DFT results

Crystal & Space group & System & Method & Remark & Compression modulus [GPa] & observed \\
\hline
Au$_2$O in the cuprite structure & - & - & PET-MAD-S 1.6 (machine-learned potential) & - & 107 & - \\
orthorhombic Pb$_2$SSe & Imma & - & PET-OMAD-S (machine-learned potential) & - & 50 & - \\
antiperovskite Sr3PbO & Pm-3m & - & DFT (r2SCAN) & - & 47 & - \\
cubic HgY & Pm$\bar{3}$m & - & CHGNet 0.3.0 (machine-learned potential) & - & 60 & - \\
Ti4Co7Si6 & Im-3m & - & MACE-MPA-0 (machine-learned potential) & - & 180 & - \\
Cu & Fm-3m & - & MEAM (force field) & - & 142 & bulk modulus 140 GPa (293 K, soft) \\
fluorite CaF$_2$ & - & - & PBEsol+D3(BJ) & - & 96 & bulk modulus 82 GPa (fluorite, Brillouin scattering) \\
monoclinic Ge$_6$S$_5$Se & P2/m & - & SevenNet-0 (machine-learned potential) & - & 41 & - \\
rhombohedral NbGa$_3$Li$_3$O$_8$ & R$\bar{3}$m & - & MACE-MPA-0 (machine-learned potential) & - & 99 & - \\
tetragonal PtCoFe$_6$ & P4/mmm & - & EAM (force field) & - & 210 & - \\
diamond cubic Si & Fd-3m & - & GFN1-xTB (tight binding) & - & 84 & bulk modulus 97.9 GPa (diamond, isothermal) \\
SrAlSiH & P3m1 & on the lattice of SrAlGeH & PET-OMAD-S (machine-learned potential) & - & 48 & - \\
TiWAl6 & P4/mmm & - & EAM (force field) & doubtful: it relaxed to a cell whose proportions differ from the given one's by over 8% & 83 & - \\
zinc-blende CuCl & F-43m & - & DFT-PBEsol & - & 64 & bulk modulus 39.3 GPa (sphalerite) \\
tetragonal Ni$_9$PtFe$_2$ & P4/mmm & - & EAM (force field) & - & 176 & - \\
CoPt2NiSi4 & Pm & - & PET-OMat-S (machine-learned potential) & - & 178 & - \\